Simulation summary

Formula & Symmetry & Functional & Remark & Magnetic moment [μB per atom] & experiment \\
\hline
Fe-Co-Pd-Ni compound Fe4CoPd2Ni & I4/mmm & DFT-r2SCAN & - & 1.90 & - \\
L10 PtCo & - & DFT-PBEsol & not the ground state & 0.00 & net moment 1.2 μB/atom \\